First-principles data

formula, space group, system, measured, functional, remark, result
Ga₂NiCoCa, P4₂/mmc, -, -, v2-sregTM, -, D(E) averaged from about 0.2 eV below to about 0.2 eV above EF 0.533 states/eV per atom
anti-CdI2-type Ti2O, P-3m1, -0.5% uniaxial strain along [0001], -, GFN1-xTB (tight binding), -, D(E) averaged from about 0.2 eV below to about 0.2 eV above EF 2.283 states/eV per atom; mean carrier speed at the Fermi energy 0.807 10⁵ m/s; strain energy -0.011 meV per atom; stress along the uniaxial loading direction (positive for tension) -0.978 GPa
MgCd3Te4, I-42m, -, -, DFT (PBEsol), -, me* 0.09 m₀
SnPtSe₃, P1, Cm order, -, r²SCAN+rVV10, doubtful: two programs disagree under rev-vdW-DF2, energy per atom referenced to the C2/m atomic arrangement 57.79 meV per atom
Al4B3As7, Imm2, -, -, PET-OMat-S (machine-learned potential), -, mean atomic volume 19.1 A^3/atom
In₄CdLi₃La₄Mg₄, P4̄3m, -, -, GAM, -, mean atomic volume 26.4 A^3/atom
W₂B₃, Imm2, +0.5% biaxial strain in the (100) plane, -, DFT (r2SCAN), -, mean atomic volume 9.8 A^3/atom
NiGeF₄, C2/c, -, -, hybrid DFT (HSE06), -, me* 1.23 m₀
LiO3, Imm2, +3.6% shear strain between [010] and [100], -, DFT (r2SCAN), -, calculated VBM–CBM gap 0.00 eV
Ca₄Mg₂As₂BiSb, Cm, +0.5% uniaxial strain along [001], -, vdW-DF3-opt1, -, calculated minimum direct energy gap 0.991 eV
NiRh, I4₁/amd, -, -, DFT (LDA), doubtful: it includes the strain energy of another functional's geometry, enthalpy of formation 0.03 eV per atom
ZnN₆, C2, -1% biaxial strain in the (001) plane, -, DD-r²SCANH, -, calculated minimum direct energy gap 6.807 eV
C₁₄H₈S₆, P2₁/c, at 1 GPa, -, rVV10, -, lowest ω_opt(Γ) (< 0 if imaginary) 15.75 cm^-1
rock-salt NaCl, Fm-3m, +2.25% biaxial strain in the (110) plane, "unstrained NaCl (Fm-3m): volume 22.42 Å³/atom (295 K, diffraction)", DFT (PBEsol), -, mean atomic volume 22.7 A^3/atom
NiPd₄Fe₄Mn, P4mm, -, -, DFT (r2SCAN), -, net spin moment 1.82 μB/atom
Pd₄CaO₈, R3̄m, -1.5% biaxial strain in the (0001) plane, -, r²SCAN+rVV10, "doubtful: the average over energy may be far from the value at the Fermi level itself, and can even change the other way", D(E) averaged from about 0.4 eV below to about 0.4 eV above EF 0.774 states/eV per atom
Al₄HgCaGe₂, R3̄m, -, -, hybrid DFT (HSE06), doubtful: it includes the strain energy of another functional's geometry, enthalpy of formation -0.21 eV per atom
C₁₀H₁₀Br₆IN₂P, C2/m, at 3 GPa, -, PET-MAD-S 1.6+D3(BJ) (machine-learned potential), -, mean atomic volume 13.7 A^3/atom
GaAl₂N₂As, I4mm, -, -, PET-OMAD-S (machine-learned potential), -, lowest ω_opt(Γ) (< 0 if imaginary) 82.71 cm^-1
LaCu5, F-43m, -, -, DFT (PBEsol), without LO-TO splitting, highest Γ-point phonon frequency 279 cm^-1
In₆AgCuNi₄, P2/m, -, -, PET-OMat-S (machine-learned potential), -, Voigt–Reuss–Hill shear modulus 37.40 GPa; VRH Young's modulus 98.50 GPa; Hill-averaged Poisson ratio 0.317; longitudinal sound speed in the polycrystalline material 4.147 km s⁻¹; S-wave velocity of the polycrystalline material 2.147 km s⁻¹; Debye temperature from elastic constants 269.7 K
Rb2FeF5, P4/mmm, -, -, hybrid DFT (HSE06), -, enthalpy of formation -2.84 eV per atom
CuO, Cmce, +0.5% uniaxial strain along [100], unstrained CuO (C2/c): density 6.4 g/cm³ (293 to 298 K), DFT (r2SCAN), -, length of lattice vector a 3.911 angstrom; cell length b 5.386 angstrom; c 7.806 angstrom; density 6.426 g/cc; average nearest-neighbor distance ⟨dNN⟩ 1.956 angstrom; d_min(O–first shell) 1.956 angstrom
Bi₂Au₃La₃AsH₃, R3, -, -, DFT (PBEsol), -, bulk modulus B0 76 GPa
Al₂CoRu₂, I4/mmm, -, -, hybrid DFT (HSE06), -, calculated VBM–CBM gap 0.00 eV
Hf3PtS8, P-3m1, -, -, HSE06+D3(BJ), doubtful: it includes the strain energy of another functional's geometry, enthalpy of formation -1.52 eV per atom
Al₅NiAgBa, C2/m, +0.75% uniaxial strain along [010], -, PET-MAD-S 1.6 (machine-learned potential), -, mean atomic volume 19.6 A^3/atom
Al₂SbBi, P4̄m2, on the lattice of Ga2SbBi, -, hybrid DFT (HSE06), -, calculated VBM–CBM gap 1.23 eV
Mn3WO6, R-3, -1% uniaxial strain along [11-20], -, TASK, not the ground state, net spin moment 1.50 μB/atom
NbSc₂As₃, I4/mmm, -, -, DFT (r2SCAN), -, enthalpy of formation -1.18 eV per atom
Al₂CuCo, Cmme, -, -, r²SCAN+rVV10, -, enthalpy of formation -0.36 eV per atom
ordered In₀.₅Ga₀.₅As₀.₂₅Sb₀.₇₅, P4mm, -, -, PET-OMAD-S (machine-learned potential), -, lowest ω_opt(Γ) (< 0 if imaginary) -72.17 cm^-1